When Ag substituting for Rh (next to 6 Al and 3 U) in URhAl [P-62m] (1 in 9) is calculated with HSE (remark: doubtful: it includes the strain energy of another functional's geometry), the ΔE_sub is 2.44 eV. When Al-site Ge in antiperovskite La3AlN (1 in 8) is calculated with r²SCAN, the ΔE_sub is -0.85 eV. We ran GGA-PBEsol on Au-site In in YbAu4 [C2/m] (1 in 24) (remark: doubtful: two programs disagree under PBEsol) and found that its electronic density of states near the Fermi level (within about 0.4 eV) is 3.163 states/eV per atom. When the (11-20) surface of CoNiCu4 [P3m1] (7.5 Å film) is calculated with BEEF-vdW, the magnetic moment is 0.37 Bohr magnetons per atom. As measured, undoped CuAlS2 (chalcopyrite, I-42d) has a band gap of 3.5 eV (direct). We ran HSE on As substituting for Al in chalcopyrite CuAlS2 [I-42d] (1 in 8) and found that its computed maximum bandgap in the neighbourhood of the Fermi energy is 1.982 eV and its computed HOMO-LUMO gap is 1.982 eV. When a neutral In interstitial in ordered In0.5Al0.5I2 [P2_1/m] (24-atom cell, from the pure elements) is calculated with DFT-LDA (remark: doubtful: it includes the strain energy of another functional's geometry), the defect formation enthalpy ΔHf is 1.18 eV. We ran GGA-PBEsol on a (0 1 0)-oriented surface of HfTiSi [Pnma] (7.3 Å film) and found that its surface formation energy is 2.37 J/m^2. In the lab, bulk MnS2 (Pa-3) shows a band gap of 2.0 eV (approximate value quoted from Zhou et al.). We ran rMS-RPBEl on a 2D sheet of MnS2 (manganese disulphide) [R-3m] (3 layers) and found that its computed electronic band gap is 0.00 eV.